{"formula": "C40 CrSi2", "xc": "TASK", "computed energy gap [eV]": 0.6, "measured": "band gap = 0.35 eV (C40 hexagonal, indirect)"}
{"formula": "AlRbS2", "sg": "C2/c, no. 15", "xc": "r²SCAN+D3(BJ)", "computed energy gap [eV]": 3.9}
{"formula": "Hf2S5Te3Zr2", "sg": "Pm, no. 6", "case": "-3.6% strain along [001], no Poisson relaxation", "xc": "HSE06+D3(BJ)", "computed energy gap [eV]": 0.0}
{"formula": "CuMn4Pt2Zn", "sg": "C222, no. 21", "xc": "HSE06", "computed energy gap [eV]": 0.0}
{"formula": "Dy2O7Si2", "sg": "C2/m, no. 12", "xc": "HSE12", "computed energy gap [eV]": 6.7}
{"formula": "CGd2", "sg": "R-3m, no. 166", "xc": "vdW-DF-cx+U", "computed energy gap [eV]": 0.0}
{"formula": "BaFeSO6", "sg": "P312", "xc": "PBEsol", "computed energy gap [eV]": 0.2}
{"formula": "AuInPd2", "sg": "P4/mmm, no. 123", "xc": "MS1", "computed energy gap [eV]": 0.0}
{"formula": "orthorhombic O5V2", "sg": "Pmmn, no. 59", "case": "[010]–[001] shear strain: +0.75%", "xc": "HSE06", "remark": "doubtful: it relaxed to a cell whose proportions differ from the given one's by over 8%", "computed energy gap [eV]": 3.7, "measured": "unstrained O5V2 (orthorhombic, Pmmn): band gap = 2.24 eV (semiconducting state, below transition temperature)"}
{"formula": "In3Te4", "sg": "R-3m, no. 166", "xc": "SOGGA11", "computed energy gap [eV]": 0.0}
{"formula": "As2CdLi4", "sg": "R-3m, no. 166", "xc": "HSE06", "remark": "doubtful", "computed energy gap [eV]": 0.5}
{"formula": "BiNi2GaO6", "sg": "R3", "xc": "HSE06", "computed energy gap [eV]": 1.1}
{"formula": "PdAuIn2", "sg": "P-3m1", "xc": "HSE06", "computed energy gap [eV]": 0.0}
{"formula": "Bi2K2Na2Zn", "sg": "R-3m, no. 166", "xc": "HSE06", "computed energy gap [eV]": 0.8}
{"formula": "LaYAg3Zn", "sg": "Cm", "case": "+2% biaxial strain in the (100) plane, other dimensions held", "xc": "PBEsol", "computed energy gap [eV]": 0.0}
{"formula": "Ag2C2MgO6", "sg": "P-3, no. 147", "xc": "rev-vdW-DF2", "computed energy gap [eV]": 1.7}
{"formula": "InN3ScY", "sg": "Imm2, no. 44", "case": "ε_[001] = +1.5%, uniaxial", "xc": "HSE06", "computed energy gap [eV]": 2.2}
{"formula": "CO5PuRb", "sg": "P63/mmc, no. 194", "xc": "HSE06", "computed energy gap [eV]": 4.5}
{"formula": "ordered Sn0.125Si0.875C", "sg": "R3m, no. 160", "case": "(0001) in-plane biaxial strain of +1%", "xc": "PBEsol", "computed energy gap [eV]": 0.7}
{"formula": "chalcopyrite CuGaS2", "sg": "I-42d", "xc": "GW (G0W0@r²SCAN)", "computed energy gap [eV]": 1.7, "measured": "band gap = 2.5 eV (chalcopyrite)"}
{"formula": "Co2Ge4Pt", "sg": "R-3m, no. 166", "xc": "HISS", "computed energy gap [eV]": 0.0}
{"formula": "ReS2SeSnTe", "sg": "Cm, no. 8", "case": "(010) in-plane biaxial strain of -3%", "xc": "HISS", "computed energy gap [eV]": 0.0}
{"formula": "VCo", "sg": "Pm-3m", "case": "+3% uniaxial strain along [111], other dimensions held", "xc": "r²SCAN+SOC", "computed energy gap [eV]": 0.0}
{"formula": "NiAgPd2In2", "sg": "P3m1", "case": "+1% biaxial strain in the (11-20) plane", "xc": "HSE06", "computed energy gap [eV]": 0.0}
{"formula": "KLiO2Zn", "sg": "C2/m, no. 12", "case": "ε_[001] = +3.6%, uniaxial", "xc": "r2SCAN", "computed energy gap [eV]": 2.8}
{"formula": "Fe4Pt", "sg": "I4/m, no. 87", "case": "two-up, one-down spin sequence", "xc": "AM05", "computed energy gap [eV]": 0.0}
{"formula": "ordered Ge1.25Si1.75C", "sg": "Pm, no. 6", "case": "at p = 5 GPa", "xc": "revTPSS", "computed energy gap [eV]": 0.0}
{"formula": "rock-salt NZr", "case": "[001]–[110] shear strain: +2.25%", "xc": "SCAN", "computed energy gap [eV]": 0.0, "measured": "unstrained NZr (Fm-3m): band gap = 0 eV (a metal, no gap)"}
{"formula": "As2Na4Sr", "sg": "R-3m, no. 166", "xc": "HSE06", "computed energy gap [eV]": 1.1}
{"formula": "Ge5H10N2Te2", "sg": "C2/c, no. 15", "case": "at p = 6 GPa", "xc": "HSE06", "computed energy gap [eV]": 2.6}
{"formula": "Lu2OS2", "sg": "P21/c, no. 14", "case": "at p = 7.5 GPa", "xc": "HSE06", "computed energy gap [eV]": 3.7}
{"formula": "CsHgN3O6", "sg": "R3, no. 146", "case": "(0001) in-plane biaxial strain of -3%", "xc": "r2SCAN", "remark": "doubtful: two programs disagree under PBEsol", "computed energy gap [eV]": 1.7}